Calculated properties

Crystal	Symmetry	System	Theory	Remark	Result	lab value
TiTaSb	I4/mmm	-	PET-MAD-S 1.6 (machine-learned potential)	without LO-TO splitting	top optical phonon 237 cm⁻¹	-
Mo	Fddd	-	LDA	-	calculated band gap 0.00 eV	Mo (Im-3m): band gap = 0 eV (a metal, no gap)
In2GaAlAs3P	Cm	-	PBEsol	-	energy of formation -0.29 eV per atom	-
HfPtPd2	P4/mmm	-	PET-OMAD-S (machine-learned potential)	without LO-TO splitting	top optical phonon 189 cm⁻¹	-
rhombohedral Sb	R-3m	-	PBEsol	-	volume 29.9 Å³ per atom	volume = 29.96 Å³/atom (4 K, diffraction)
PtGaGe	F-43m	-	r²SCAN	-	lattice constant a 5.968 Å; density 10.55 g/cm³; mean distance to the nearest neighbour 2.584 Å; mean distance from Ga to its 4 nearest neighbours 2.584 Å	-
Cu4SnSiS6	Cm	-	MACE-MPA-0 (machine-learned potential)	-	shear modulus (Hill average) 25.47 GPa; Young's modulus (Hill average) 67.62 GPa; highest zone-centre vibration of the computed cell 465.1 cm⁻¹; energy of mixing from Cu2SiS3 and Cu2SnS3 in the Cmc21 structure 6.014 meV/atom; Poisson's ratio (Hill average) 0.328; longitudinal speed of sound in a polycrystal 4.810 km/s	-
YCd2AsO6	R3	-	DD-RSH-CAM	-	calculated smallest direct gap 4.769 eV	-
MnFe2Pt	I4/mmm	cell parameters taken from MnFe2Ni	OFR2	doubtful	density of states within about 0.2 eV of the Fermi level 0.875 states/eV per atom; mean Fermi velocity 3.096 10⁵ m/s; spin polarisation near the Fermi level -8.21 %; largest spin moment on one atom 2.327 μB	-
ScInGa2N4	C2/m	cell parameters taken from ScInAl2N4	r²SCAN	-	mean distance to the nearest neighbour 2.126 Å; mean distance from the Ga site to its 6 nearest neighbours 2.110 Å	-
orthorhombic CuGeO3	-	-1% strain applied along the [010] axis	r²SCAN+D3(BJ)	not the ground state	longest distance from O to its first shell of neighbours 1.927 Å; mean transverse strain 0.346 %	-
Al2Ir	Pmmm	-	rev-vdW-DF2	-	density of states within about 0.2 eV of the Fermi level 0.310 states/eV per atom	-
BaReF6	R-3	-	DD-RSH-CAM	-	net moment 0.38 μB per atom	-
chalcopyrite AgInSe2	-	-	PBEsol	-	energy of formation -0.37 eV per atom	formation enthalpy = -241.8 kJ/mol
γ-Si3N4	-	+5.4% shear, axes [001] and [110]	PBEsol	-	energy relative to the unstrained cell 25.00 meV/atom; shear stress 17.86 GPa	-
Ga2BAlN3Sb	Pm	cell parameters taken from Ga2BAlN3As	BLYP	-	density of states within about 0.2 eV of the Fermi level 0.072 states/eV per atom	-